First-principles data

With PBEsol, we obtain for hexagonal zirconium dialuminide (ZrAl2) [P6/mmm] a near-Fermi-level density of states (DOS, window half-width ≈ 0.2 eV) of 0.396 states/eV per atom and a mean Fermi speed of 6.281 10⁵ m/s. With HSE06, we obtain for tetragonal CuBaGe3 [I4mm] a near-Fermi-level density of states (DOS, window half-width ≈ 0.2 eV) of 0.169 states/eV per atom. With PBEsol, we obtain for VNiSi [P63/mmc] a near-Fermi-level density of states (DOS, window half-width ≈ 0.2 eV) of 0.930 states/eV per atom, an isotropic shear modulus μ (Hill approximation) of 96.53 GPa, a Young's modulus (Voigt–Reuss–Hill average) of 252.6 GPa, a direction-averaged Drude plasma frequency of 2.983 eV, a Drude plasma frequency for light polarized in the basal plane of 2.979 eV and a c-axis Drude plasma frequency of 2.992 eV. Calculations on rhombohedral InHf2O [R3m] with r²SCAN+rVV10 yield a near-Fermi-level density of states (DOS, window half-width ≈ 0.2 eV) of 0.681 states/eV per atom and a mean Fermi speed of 2.696 10⁵ m/s. Calculations on IrPd3 [Pm-3m] with PBEsol yield a near-Fermi-level density of states (DOS, window half-width ≈ 0.2 eV) of 1.445 states/eV per atom, a mean Fermi speed of 3.553 10⁵ m/s, an isotropic shear modulus μ (Hill approximation) of 97.82 GPa, a Young's modulus (Voigt–Reuss–Hill average) of 259.4 GPa, a C11 of 333.6 GPa and a C12 of 206.4 GPa. With LDA, we obtain for MoO2I2 [C2/c] a near-Fermi-level density of states (DOS, window half-width ≈ 0.2 eV) of 0.219 states/eV per atom. With HSE06, we obtain for tetragonal SnZn5Si [P4/mmm] (fixed Pd5SnSi cell) a near-Fermi-level density of states (DOS, window half-width ≈ 0.2 eV) of 0.256 states/eV per atom. With HSE06, we obtain for rhombohedral W2NbTaC3 [R3m] a near-Fermi-level density of states (DOS, window half-width ≈ 0.2 eV) of 0.347 states/eV per atom. Calculations on trigonal Cu2PbSrO2Se2 [P3m1] (fixed SrPbCu2O2S2 cell) with r²SCAN yield a near-Fermi-level density of states (DOS, window half-width ≈ 0.2 eV) of 0.697 states/eV per atom. With LDA, we obtain for cubic platinum (Pt) [Fm-3m] a near-Fermi-level density of states (DOS, window half-width ≈ 0.2 eV) of 1.757 states/eV per atom and a mean Fermi speed of 4.428 10⁵ m/s. Calculations on monoclinic Pt2VS6 [C2/m] with r²SCAN (remark: doubtful: the run may have ended in a false, metastable or unconverged electronic or spin state) yield a near-Fermi-level density of states (DOS, window half-width ≈ 0.2 eV) of 0.312 states/eV per atom, a spin polarization P close to the Fermi level of 67.51 % and a maximum atom-resolved spin moment of 1.149 Bohr magnetons. With PBEsol+SOC, we obtain for double perovskite WFeBa2O6 [Fm-3m] a near-Fermi-level density of states (DOS, window half-width ≈ 0.2 eV) of 0.251 states/eV per atom, a maximum atom-resolved spin moment of 3.649 Bohr magnetons and a largest orbital moment magnitude on any atom of 0.099 Bohr magnetons. Measurements on WFeBa2O6 (I4/m) find an ordered moment of 3.49 μB (for Fe, 10 K, neutron powder diffraction). With LDA, we obtain for trigonal Mo6Ta2W [P-31m] a near-Fermi-level density of states (DOS, window half-width ≈ 0.2 eV) of 0.482 states/eV per atom. With PBEsol, we obtain for orthorhombic Al4CuPdY2 [Amm2] a near-Fermi-level density of states (DOS, window half-width ≈ 0.2 eV) of 0.299 states/eV per atom, an isotropic shear modulus μ (Hill approximation) of 59.77 GPa, a Young's modulus (Voigt–Reuss–Hill average) of 148.9 GPa, a Poisson's ratio (Voigt–Reuss–Hill average) of 0.246, a longitudinal acoustic velocity (polycrystalline average) of 5.828 km s⁻¹ and a transverse wave speed cT in a polycrystalline solid of 3.383 km s⁻¹. Calculations on tetragonal Hf4CN3 [P4/mmm] with LDA yield a near-Fermi-level density of states (DOS, window half-width ≈ 0.2 eV) of 0.259 states/eV per atom. Calculations on tetragonal ZnCdZrSc [P4mm] with TM yield a near-Fermi-level density of states (DOS, window half-width ≈ 0.2 eV) of 0.838 states/eV per atom and a mean Fermi speed of 2.253 10⁵ m/s. Calculations on hexagonal ordered Mg0.5Zn1.5Pt [P6/mmm] with HISS yield a near-Fermi-level density of states (DOS, window half-width ≈ 0.2 eV) of 0.279 states/eV per atom. With PBEsol, we obtain for orthorhombic InKSe [Cmcm] (fixed KAuSe cell) a near-Fermi-level density of states (DOS, window half-width ≈ 0.2 eV) of 0.408 states/eV per atom. Calculations on Cu3Au-type Pt3Ti (external pressure of 4 GPa) with MS-PBEl yield a near-Fermi-level density of states (DOS, window half-width ≈ 0.2 eV) of 0.330 states/eV per atom and a mean Fermi speed of 3.086 10⁵ m/s. With HISS, we obtain for cubic trinickel silicide (Ni3Si) [Fm-3m] a near-Fermi-level density of states (DOS, window half-width ≈ 0.2 eV) of 0.379 states/eV per atom and a mean Fermi speed of 8.073 10⁵ m/s. Calculations on Hf2BC [Amm2] with N12 yield a near-Fermi-level density of states (DOS, window half-width ≈ 0.2 eV) of 0.318 states/eV per atom and a mean Fermi speed of 5.114 10⁵ m/s. With PBEsol, we obtain for trigonal CoHf2 [P-3m1] (fixed Hf2Ru cell) a near-Fermi-level density of states (DOS, window half-width ≈ 0.2 eV) of 1.445 states/eV per atom. With LDA, we obtain for orthorhombic VZr2C3 [Immm] a near-Fermi-level density of states (DOS, window half-width ≈ 0.2 eV) of 0.387 states/eV per atom. With rev-vdW-DF2, we obtain for tetragonal HgPb4S3Se2 [I4mm] a near-Fermi-level density of states (DOS, window half-width ≈ 0.2 eV) of 0.186 states/eV per atom. With LDA, we obtain for Ti6Ga2N [P-3m1] a near-Fermi-level density of states (DOS, window half-width ≈ 0.2 eV) of 1.108 states/eV per atom. With r²SCAN+rVV10, we obtain for trigonal WTaSe2Te2 [P3m1] (under biaxial strain of +1% in the (0001) plane) a near-Fermi-level density of states (DOS, window half-width ≈ 0.2 eV) of 0.480 states/eV per atom, an E_strain of 2.749 meV per atom and an avg. in-plane stress (+ = tension) of 1.802 GPa. Calculations on tetragonal HfCuP2 [P4/nmm] with MS-B86bl (remark: doubtful: the average over energy may be far from the value at the Fermi level itself, and can even change the other way) yield a near-Fermi-level density of states (DOS, window half-width ≈ 0.2 eV) of 0.294 states/eV per atom. Calculations on tetragonal ordered Hf0.5Zr0.5Rh3 [P4/mmm] with r²SCAN+SOC yield a near-Fermi-level density of states (DOS, window half-width ≈ 0.2 eV) of 0.793 states/eV per atom. With PBEsol, we obtain for hexagonal Zn3Pt [P-6m2] a near-Fermi-level density of states (DOS, window half-width ≈ 0.2 eV) of 0.366 states/eV per atom, a mean Fermi speed of 7.537 10⁵ m/s, an isotropic shear modulus μ (Hill approximation) of 44.98 GPa, a Young's modulus (Voigt–Reuss–Hill average) of 120.8 GPa, a C11 of 179.8 GPa and a C12 of 94.56 GPa. With rev-vdW-DF2, we obtain for Ti2NbAl3 [Cmmm] a near-Fermi-level density of states (DOS, window half-width ≈ 0.2 eV) of 0.683 states/eV per atom. Calculations on Hf2Au3Li [P4mm] with r²SCAN yield a near-Fermi-level density of states (DOS, window half-width ≈ 0.2 eV) of 0.503 states/eV per atom, a direction-averaged Drude plasma frequency of 3.095 eV, a Drude plasma frequency for light polarized in the basal plane of 3.469 eV, a c-axis Drude plasma frequency of 2.160 eV, a (ρλ)_avg over directions of 26.30 10⁻¹⁶ Ω m² and a product of resistivity and electron mean free path in the ab plane of 21.92 10⁻¹⁶ Ω m². With r²SCAN, we obtain for hexagonal Al6Zr2Y [P6/mmm] a near-Fermi-level density of states (DOS, window half-width ≈ 0.2 eV) of 0.319 states/eV per atom.